Computed values

Compound, Space group, System, Functional, Remark, Result, experimental value
MgZn2O3, Cmc21, "neutral O vacancy (site 3 of 3), 24-atom cell, from the pure elements", DFT-PBE, -, defect formation energy 4.6 eV, -
AgAl3, C2/m, "(001) surface, 9.6 Å film", DFT-PBEsol, -, mean distance to the nearest neighbour 2.718 Å; distance between the film's outermost nuclei 8.370 Å; shortest distance between two atoms 2.661 Å, -
α-lithium aluminium oxide, "R-3m, no. 166", "(11-20) facet, 11.2 Å thick film", DFT-PBEsol, -, surface energy 2.2 J/m², -
Pb4SeS3, Pm-3m, -, DFT (r2SCAN), -, shear modulus (Hill average) 30.77 GPa; Young's modulus (Hill average) 77.93 GPa; energy of mixing from PbSe and PbS in the Fm-3m structure 10.01 meV/atom; Poisson's ratio (Hill average) 0.266; longitudinal speed of sound in a polycrystal 3.567 km/s; transverse speed of sound in a polycrystal 2.013 km/s, -
rock-salt silver monochloride, -, "(001) facet, 16.9 Å thick film", HSE06@PBE, -, electron affinity 4.2 eV, AgCl (Fm-3m): electron affinity 3 eV
ordered In0.4Ga0.4Al0.2As, "Cm, no. 8", -, DFT (r2SCAN), -, lattice constant a 13.68 Å; lattice constant b 4.125 Å; lattice constant c 10.14 Å, -
Al3P2As, "P1, no. 1", "Se_As (site 1 of 2), 1 in every 4 substituted", PBE+D3(BJ), doubtful: it includes the strain energy of another functional's geometry, substitution energy 0.2 eV, -
PbSeO3, P21/m, -, r2SCAN+rVV10, -, volume 16 Å³ per atom, volume 16.00 Å³/atom (diffraction)
Mo3TaN4, "P-3m1, no. 164", "neutral Mo_Ta, pure-element reservoirs, 32-atom supercell", PET-OMat-S (machine-learned potential), -, defect formation energy 0.7 eV, -
anatase-type zirconium(IV) oxide, -, -, rigid-ion Morse (force field), -, bulk modulus 201 GPa, "ZrO2 (P21/c): bulk modulus 187 GPa (single crystal, average of single-crystal elastic constants from Brillouin scattering)"
ReNa5O6, "C2/m, no. 12", -, DFT-PBEsol, -, lattice constant a 5.676 Å; lattice constant b 9.728 Å; lattice constant c 5.598 Å, "a = 5.688, c = 5.607 Å (on the paper's own axes)"
LuCsS2, "R-3m, no. 166", -, DFT-PBEsol, -, lattice constant a 3.951 Å; lattice constant c 23.72 Å; density 5.779 g/cm³; mean distance to the nearest neighbour 2.870 Å; mean distance from Lu to its 6 nearest neighbours 2.693 Å, "a = 3.98, c = 23.91 Å"